Calculated properties

* Na2Pt (P63/mmc): PET-OMat-S (machine-learned potential) volume 21.7 Å³ per atom
* trihafnium tetranitride (Hf$_3$N$_4$) (I-43d, cubic): PBE computed band gap 1.86 eV; vs measured: Hf3N4 (cubic Th3P4 type, I-43d): band gap = 1.8 eV (nearly direct; spectroscopy combined with theory, soft X-ray spectroscopy)
* La$_2$FeAlO$_6$ (P4/mmm, tetragonal): CHGNet 0.3.0 (machine-learned potential) bulk modulus 173 GPa
* zinc-blende CdSe (F-43m): PBE+D3(BJ) (remark: doubtful) static dielectric constant 11.6; vs measured: CdSe (P63mc): static permittivity = 10 (labelled high frequency)
* silver monochloride (AgCl) (P6$_3$mc, hexagonal): PBE+D3(BJ) computed smallest direct gap 1.177 eV; vs measured: AgCl (Fm-3m): smallest direct gap = 5.1 eV (roughly, at an unstated temperature, from the absorption edge)
* δ-tantalum(III) nitride: SCAN volume 10.5 Å³ per atom; vs measured: TaN (P6/mmm): volume = 11.31 Å³/atom (diffraction)
* Cd2SeTe (P3m1): PBE lattice constant a 4.532 Å, lattice constant c 7.418 Å, density 5.428 g/cm³, mean distance to the nearest neighbour 2.734 Å, shortest distance from Cd to its first shell of neighbours 2.687 Å, longest distance from Cd to its first shell of neighbours 2.868 Å
* NbSTe (F-43m): SevenNet-0 (machine-learned potential) (remark: without LO-TO splitting) highest zone-center phonon 335 cm⁻¹